Computed values

According to DFT-LDA, polar orthorhombic (space group No. 29) Hf0.5Zr0.5O2 co-substituted with Ga (3.12% of cation sites) and Sc (3.12% of cation sites) plus compensating O-site vacancies (1.56% of O sites) (stress-free, one Hf15Zr15GaScO63 SQS, homogeneous ferroelectric reversal along the tetragonal-mediated path) (remark: not checked against measurements) has an energy barrier for polarization reversal of 50.2 meV per formula unit, an energy of the switched state relative to the initial state, with the dopant sites unchanged of 32.1 meV per formula unit and a P_s = ΔP/2 along the c axis of 50.9 μC/cm².

According to r2SCAN meta-GGA, an O atom (bonded to 1 In and 3 Ga; 3.10 Å from the defect) at an O vacancy (charge 0; the missing O was bonded to 3 In and 1 Zn; nearest metals In at 1.4 Å, In at 2.0 Å, In at 2.7 Å, Zn at 2.7 Å and Ga at 3.1 Å) in amorphous phase of InGaZnO4 (3 K/ps quench) (remark: such values missed their lab check; a learned potential made the glass; it may ionize in a larger cell) has a C_Q (e²qQ/h) of ¹⁷O of 2.67 MHz and an asymmetry parameter η of the electric field gradient tensor of 0.79.

According to HISS, DB_Si (Ge2Si back-bond configuration) near the Si0.75Ge0.25(001)/SiO2/HfO2 interface (Si0.75Ge0.25 at the in-plane lattice constant of Si) (0.6-Å depth in Si0.75Ge0.25 relative to interface 4, where the lower (001) face of Si0.75Ge0.25 meets SiO2) (remark: one site in one model; one charge is only metastable; the same calculation in HSE06 failed its lab check on Si and SiC) has a trap energy E_T − E_V for the +1/0 transition, with respect to the Si0.75Ge0.25 valence band of -0.25 eV.

At the HSE06-D3(BJ)//r2SCAN+rVV10 with a CCSD(T) cluster correction level, the etch step (*N)2SiF2 + HF(g) + H2O(g) → (*N)SiF3 + *NH + H2O(g) (HF breaking the Si-N back bond, with H2O as the proton's relay; once the site has reacted with 1 HF) on amorphous Si3N4 with 4.3 NH2 and 4.3 NH per nm² (at the Si that starts bonded to F at 1.59, F at 1.61, N at 1.73 and N at 1.75 Å, whose 1.73 Å bond breaks, 1.16 nm² cell) (remark: not checked against measurements; one patch of a glass that a learned potential made; one site of one small amorphous model; the surface is metastable, as it has a lower form) shows a co-adsorption energy of the two reactant molecules (negative if bound) of -0.96 eV.

According to r2SCAN+rVV10//rev-vdW-DF2, the reaction CHCCHCHCHC* → CHCCH* + CHCHC* on Rh(211) (remark: the same calculation in rev-vdW-DF2 missed its lab check; the slab's lower magnetic state isn't used) has an E_a from the adsorbed reactant of 1.34 eV.

According to RPBE//r2SCAN+rVV10, the reaction O-H* + O-ZnEt* → (O)2Zn* + C2H6 (later ligand exchange; following O-H* + ZnEt2 → O-ZnEt* + C2H6; the grafted Zn is bonded to one O and one OH of the surface) on hydroxylated cubic bixbyite In2O3(111) with 3.4 bridging OH groups per nm² (1.78 nm² surface cell) (remark: r2SCAN+rVV10 missed its lab check on barriers; may be largely strain; the saddle covers only part of the step) has a reaction barrier of 1.73 eV and a reverse activation barrier measured from the adsorbed final state of 0.65 eV.

According to r2SCAN+rVV10, GaCl3/TiN(100), clean surface (coverage 0.86 × 10¹⁴ cm⁻², molecular state) (remark: this method missed its lab check; partly dissociated, with a bond stretched by over 18%; counts from the monomer, though the vapour can be largely dimers; at best metastable, as a reacted form is lower in r2SCAN+rVV10) has a binding energy to the surface (negative if bound) of -3.26 eV.

At the transition-state theory on r2SCAN+rVV10 level, the reaction Si2H6(g) → Si2H5* + H* (dissociative adsorption) at the two atoms of one dimer (bare Si and bare Si) on clean Si(001)-(2×1) (2.36 nm² surface cell) (remark: this method missed its lab check on barriers) shows a log10 k (s⁻¹) for barrier crossing from the adsorbed state, 800 °C of 10.9 and a log10 k (s⁻¹) for barrier crossing from the adsorbed state, 1000 °C of 11.0.

At the LDA on r2SCAN+rVV10 geometries level, a free-standing Hf0.5Zr0.5O2 slab (parent phase: polar orthorhombic Pca21, orientation: (001), cation layers: 12) (polar axis along c, alternating Hf and Zr planes, 1 OH⁻ adsorbed on the positive surface and 1 H⁺ on the negative surface per 26 Å² cell) (remark: not checked against measurements; sensitive to the arrangement of H) shows a vacuum level difference between the polar faces (positive minus negative) of 0.54 eV.

At the transition-state theory on HSE06-D3(BJ)//r2SCAN+rVV10 level, the reaction O-H* + AlEt3 → O-AlEt2* + C2H6 (AlEt3 = triethylaluminium) on amorphous SiO2 with 4.1 OH per nm² (1.45 nm² cell, gas at 10 Pa) (remark: not checked against measurements; one patch of a glass that a learned potential made; the slab has a lower form) shows a 250 °C desorption rate constant of the gaseous product, as log10(k/s⁻¹) of 13.0.

At the harmonic transition-state theory on optB88-vdW//rev-vdW-DF2 level, the COH* → OH* + C* step on the tetragonal MoSi2(112) surface with Si termination (remark: the same calculation in rev-vdW-DF2 missed its lab check on barriers) shows a log10 k_fwd (s⁻¹) at 200 °C of 2.2, a log10 k_fwd (s⁻¹) at 300 °C of 4.0 and a log10 k_fwd (s⁻¹) at 400 °C of 5.3.

At the PBEsol (partly with r2SCAN force constants) + T-matrix and Boltzmann transport level, Fe at the C position (Fe_C) in 3C-SiC (neutral charge state, relaxed off-site Fe, interstitial-vacancy-like configuration) (remark: the same calculation in r2SCAN missed its lab check; may not be converged in the phonon mesh; from a small supercell, whose images affect the defect strongly; rough, as a distortion around the defect is nearly unstable) shows a lattice thermal conductivity κ_L (300 K, 1e17 defects/cm³) of 481 W/m·K, a lattice component of the thermal conductivity at 300 K with 1 × 10¹⁸ defects per cm³ of 464 W/m·K, a κ_ph (T = 300 K, n_def = 1 × 10¹⁹ cm⁻³) of 362 W/m·K and a lattice contribution to the thermal conductivity at 300 K with 1 × 10²⁰ defects per cm³ of 148 W/m·K.

At the HSE06-D3(BJ)//r2SCAN+rVV10 level, the reaction O-H* + HfCl4 → O-HfCl3* + HCl (first ligand exchange) on monoclinic ZrO2(001) with a bridging hydroxyl coverage of 7.5 OH/nm² (1.07 nm² surface cell) (remark: r2SCAN+rVV10 missed its lab check on barriers; a higher saddle may lie on the way; a lower path may exist; the saddle covers only a later part of the step) shows a forward reaction barrier from the adsorbed state of 1.28 eV, a transition-state energy relative to the separated reactants of -1.71 eV and a reverse activation barrier measured from the adsorbed final state of 0.62 eV.

At the HSE06 hybrid DFT level, antisite Al on the N sublattice (Al_N) in wurtzite AlN (charge +3, spin 1/2, about C1 symmetry, nucleus: Al with 4 N at 1.87 to 1.91 Å, 4.68 Å from the atom with the most spin) (remark: this charge is never the stable one) shows a ²⁷Al nuclear quadrupole coupling constant (NQCC) of -3.69 MHz, a η_Q of 0.83, a ∫(ρ↑ − ρ↓) dV over the atom's Voronoi cell of 0.010 electrons, a s-projected spin magnetization within the atom's PAW sphere of 0.003 electrons, a l = 1 component of the spin population in the atom's PAW sphere of 0.004 electrons and an integrated d spin density inside the atomic PAW sphere of 0.001 electrons.

According to r2SCAN+rVV10//rev-vdW-DF2, the reaction NH3* + Cl* → NH2* + HCl* on Ni-terminated δ-Ni2Si(100) (axes b < a < c) (remark: not checked against measurements) has a ΔE_rxn (species adsorbed separately) of 1.26 eV.

At the HSE06 hybrid DFT level, an oxygen vacancy in a TiN(001)/m-HfO2(010)/TiN(001) electrode stack (in m-HfO2, 4.4 Å from the outermost atomic plane of the electrode at interface 1, coordinated by 4 Hf, 9.4×10¹³ cm⁻²) (remark: one site in one model; not checked against measurements) shows a defect formation energy for electrons exchanged with the electrode Fermi level, with respect to O2 molecules of 5.97 eV, an electrode scavenging energy for this O, substituting an interior N that is pushed to or towards the interface, negative if favorable of 6.34 eV, an E_scav(O), this site → pre-existing V_N in the electrode (negative = exothermic) of 1.96 eV and an energy to move O from this site to the nearer interface (negative if favorable) of 0.12 eV.

According to CCSD(T)//ωB97X-D3(BJ), dissociative electron attachment to gas-phase GaH3(C2H4) producing GaH3⁻ and C2H4 (remark: not checked against measurements) has an E_th (thermochemical, 0 K) of 0.03 eV.

At the PBE0-D3(BJ)//ωB97X-D3(BJ) level, the gas-phase oxidative addition Rh(acac)(CO) + CH4 → RhH(acac)(CH3)(CO) (acac: acetylacetonate) (remark: the same calculation in ωB97M-V missed its lab check on transition metals' reaction enthalpies; a species has a lower, rearranged form) shows a 298 K reaction enthalpy of -32.5 kJ mol⁻¹.

At the PBE0-D3(BJ)//ωB97X-D3(BJ) level, the product complex of the vapor-phase ligand redistribution BBr3 + AlH3 → BHBr2 + AlH2Br (multiplicity: singlet) (remark: not checked against measurements) shows a H(298 K) − ΣH(free reactants, 298 K) of -226.3 kJ mol⁻¹.

At the PBEsol + transition-state theory with r2SCAN vibrations level, rhombohedral CaSi2 [R-3m] (Si-rich by 0.2 at.%) (remark: the same calculation in r2SCAN missed its lab check on diffusion in compounds; a lower path may exist) shows a local Arrhenius slope −k_B ∂ln D/∂(1/T) at 300 °C for net-transport, non-tracer D of Si along c of 4.93 eV, a log10 D_Si (cm²/s) at 100 °C, ∥ c, net transport, not tracer of -65.3, a log10 D_Si (cm²/s) at 300 °C, ∥ c, net transport, not tracer of -42.1 and a log10 D_Si (cm²/s) at 400 °C, ∥ c, net transport, not tracer of -35.7.

At the RPBE level, Cl at the Σ3 (111)[1-10] symmetric tilt grain boundary (coherent twin) in fcc Ir (1.3 solute atoms per nm²) (remark: the same calculation in r2SCAN missed its lab check) shows an E_seg at the most stable site (reference: most stable site in bulk Ir, negative = bound) of -0.16 eV.

At the r2SCAN+rVV10 level, dicarbonyl(cyclopentadienyl)(ethyl)ruthenium adsorbed on a full inhibitor layer of aniline (bound by aniline → C6H6N* + ½ H2; 1.9 per nm²), less one molecule per cell, on clean Ru(0001) (1.57 nm² supercell) (remark: not checked against measurements) shows a ΔE_ads for the molecularly adsorbed state (negative = stable) of -3.20 eV.

According to transition-state theory on optB88-vdW//r2SCAN+rVV10, the reaction Hf(NMe2)4 → HfC8H24N4(H)* (in which the surface's O-H bond parts, with what it took from the surface in brackets; Hf(NMe2)4 = tetrakis(dimethylamido)hafnium) at a full inhibitor layer of acetylacetone (enol) (bound by Hacac + OH* → C5H7O2* + H2O; 3.3 per nm²), less one molecule per cell, on amorphous HfO2 surface bearing 6.7 OH groups per nm² (1.19 nm² surface unit cell, gas-phase pressure of 10 Pa) (remark: not checked against measurements; from a constrained structure, not a true saddle; one patch of a glass that a learned potential made; the top may be a constrained point on the way into the layer; with estimated vibrations) has an activation energy of the reaction from the adsorbed state, from the local Arrhenius slope at 250 °C of 0.42 eV, a lg(k/s⁻¹) for the reaction starting from the adsorbed state, 250 °C of 4.8, a log10 of the rate constant of the reverse reaction in s⁻¹ at 250 °C of 11.4 and a log10 of the forward rate per site in s⁻¹ at 250 °C, ignoring the reverse reaction of -1.8.

According to rev-vdW-DF2, F migration toward the Ni/Si-terminated (111) face of NiSi from just beneath it (axes b < a < c, the most weakly bound atom of an adsorbed layer of 5.2 F atoms/nm² (4 per cell), with the others left on the surface, from its most stable site 2.15 to 4.3 Å deep to that up to 2.15 Å deep) (remark: not checked against measurements) has a preexponential factor A at 300 °C of 4.1e+12 s⁻¹.

At the rev-vdW-DF2 level, an ordered monolayer of the thiol C12H23F3S (R-SH → RS* + ½ H2, R = 12,12,12-trifluorododecyl) on clean Co(0001) (3.81 molecules per square nanometre, with 1 in the computational cell) (remark: this kind of calculation missed its lab check) shows a d_SAM (top uncoated-surface atom to top adsorbate atom, excl. H) of 13.7 Å.

According to rev-vdW-DF2, CHC(O)CHC(C)O adsorbed on Mo(111) (remark: this method missed its lab check) has a ΔE_f (vs. CH4(g), H2O(g), H2(g)) of 3.70 eV.

According to DFT (PBEsol), Rh_4 on monolayer h-BN (prior to any reaction with the substrate) (remark: the same calculation in r2SCAN+rVV10 missed its lab check) has an energy of the heaped or upright form less the flat-lying form of -1.38 eV.

According to RPBE//rev-vdW-DF2, the (111) surface of orthorhombic IrSi [Pnma] (outer planes as cut: Ir/Si/Ir/Si2 at depths of 0.0/0.8/1.1/1.2 Å, axes: 5.6 × 3.3 × 6.3 Å) (remark: not checked against measurements) has a vacuum work function of 4.68 eV. Experiment gives IrSi (Pnma) a work function of 5.08 eV (photoemission in UHV).

At the transition-state theory on rev-vdW-DF2//r2SCAN+rVV10 (no better than guessing on published processes) level, the initial uptake of tricarbonyl(cycloheptatriene)molybdenum after the inhibitor butanal (100 Pa; a full layer wherever it stays) on pristine Mo(110) compared with an amorphous Si3N4 surface carrying 4.3 NH2 and 4.3 NH groups per nm² (10 Pa precursor partial pressure) (remark: this method missed its lab check on sticking probabilities; first steps on ideal surfaces, not a film's selectivity; one patch of a glass that a learned potential made; the slab has a lower form; this approach missed its lab check on selectivity; uptake on Mo(110) may be too low) shows a log10 of the Mo(110)/Si3N4 uptake rate ratio at 150 °C of -35.8, a log10 of the Mo(110)/Si3N4 uptake rate ratio at 250 °C of -29.5 and a log10 of the Mo(110)/Si3N4 uptake rate ratio at 350 °C of -25.2.

According to LAK on r2SCAN geometries, an O atom (bonded to 1 In, 1 Ga and 1 Zn; 2.82 Å from the defect) at interstitial H (charge -1; as H on metal; nearest metals Ga at 1.6 Å, In at 2.2 Å, Ga at 3.0 Å, Zn at 3.0 Å and Ga at 3.3 Å) in a-InGaZnO (In:Ga:Zn = 2:3:1) (remark: such values missed their lab check; a learned potential made the glass; usually not the lowest form at this charge; includes a lasting rearrangement of the glass) has a C_Q (e²qQ/h) of ¹⁷O of 4.86 MHz.

At the HSE06+rVV10 on r2SCAN+rVV10 geometries level, single Y atom on freestanding monolayer 1H-MoS2 with one Mo and three adjacent S atoms removed from the upper face (remark: not checked against measurements; assumes that the spin changes freely; leaving the opening costs more) shows a through-layer migration barrier for an atom landing on the upper face, relative to its landing site of 0.67 eV and an activation energy for passing through the sheet from below, starting from the landing site of 0.42 eV.

At the TASK level, H added to a Zn vacancy near the interface of amorphous HfO2 on amorphous InGaZn4O7 (2.2 Å into the a-InGaZn4O7 from interface 1) (remark: one site in one model; a metastable level in HSE06; the glass itself may hold the carrier; the passivant doesn't stay bonded at the defect; the defect moves or rebonds away from this site; includes a wider rearrangement of the stack; the same calculation in HSE06 missed its lab check) shows a (+2/+1) charge transition level above the VBM of amorphous InGaZn4O7 of 0.42 eV.